DFT results

HgCd3S2Se2 [R3m] was studied in PET-MAD-S 1.6 (machine-learned potential) (remark: without LO-TO splitting), where its ω_max(Γ) equals 280 1/cm. Within PET-OMAD-S (machine-learned potential), Au3SbSe4 [I-42m] (remark: without LO-TO splitting) is found to have an ω_max(Γ) of 176 1/cm. Cr3N [P6322] was studied in r2SCAN (remark: without LO-TO splitting), where its ω_max(Γ) equals 672 1/cm. Within SevenNet-l3i5 (machine-learned potential), Mo4RuNb [Cmm2] (remark: without LO-TO splitting) is found to have an ω_max(Γ) of 243 1/cm. Within PET-OMAD-S (machine-learned potential), In5Cd [P4/mmm] (remark: without LO-TO splitting) is found to have an ω_max(Γ) of 112 1/cm. CdHg4Se5 [I-4m2] was studied in PBEsol (remark: without LO-TO splitting), where its ω_max(Γ) equals 178 1/cm. Within r2SCAN, LiSr2O2Br [R-3m] (remark: without LO-TO splitting) is found to have an ω_max(Γ) of 809 1/cm. Within MACE-MPA-0 (machine-learned potential), PbSnSi [P-3m1] (remark: without LO-TO splitting) is found to have an ω_max(Γ) of 320 1/cm. AgPSe [Pnma] was studied in PBEsol (remark: without LO-TO splitting), where its ω_max(Γ) equals 424 1/cm. Within HSE06, BiAuCa2 [Fm-3m] (biaxially strained by -2.25% in the (001) plane) (remark: without LO-TO splitting) is found to have an ω_max(Γ) of 186 1/cm. Within PBEsol, Fe2BaC2 [I4/mmm] (biaxially strained by +3% in the (001) plane) (remark: without LO-TO splitting) is found to have an ω_max(Γ) of 588 1/cm. Within r2SCAN, TaLaCaSrO6 [Cm] (remark: without LO-TO splitting) is found to have an ω_max(Γ) of 776 1/cm. Bi2Zn2Sr [P-3m1] was studied in HSE06 (remark: without LO-TO splitting), where its ω_max(Γ) equals 144 1/cm. Within rVV10, GeSb2Te4 [R3m] (+1% uniaxial strain along [11-20]) (remark: without LO-TO splitting) is found to have an ω_max(Γ) of 170 1/cm. In the lab, GeSb2Te4 (alloy, R-3m) shows a highest zone-centre phonon of 172.5 cm⁻¹ (film, Raman scattering at 633 nm). ramsdellite TiO2 [Pnma] (under 5 GPa pressure) was studied in r2SCAN (remark: without LO-TO splitting), where its ω_max(Γ) equals 897 1/cm. In experiments on TiO2 (P42/mnm) at ambient pressure, the highest zone-centre phonon is 828 cm⁻¹ (300 K, polarised Raman). Ba2AgAs [R-3m] was studied in LDA (remark: without LO-TO splitting), where its ω_max(Γ) equals 130 1/cm.